Computed values

- ordered Mg0.5Zn0.5Te [P-4m2], Sb at the Te position (SbTe): r²SCAN+rVV10, against HSE06's band edges depth of the donor charge transition level from the CBM 2.44 eV, acceptor level above the VBM 0.89 eV, depth ΔE of the deepest defect level from the closer of Ec and Ev 0.89 eV
- SrIn2S4 [Imma]: r²SCAN average volume per atom 25.7 Å³/atom; vs experiment: SrIn2S4 (Fddd): volume 25.66 Å³/atom (diffraction)
- Ti2Ni2Ga [P42/mnm]: r²SCAN ΔEf -0.52 eV per atom
- Sc2Ru5AlSi2 [P4/mbm]: r²SCAN average volume per atom 14.8 Å³/atom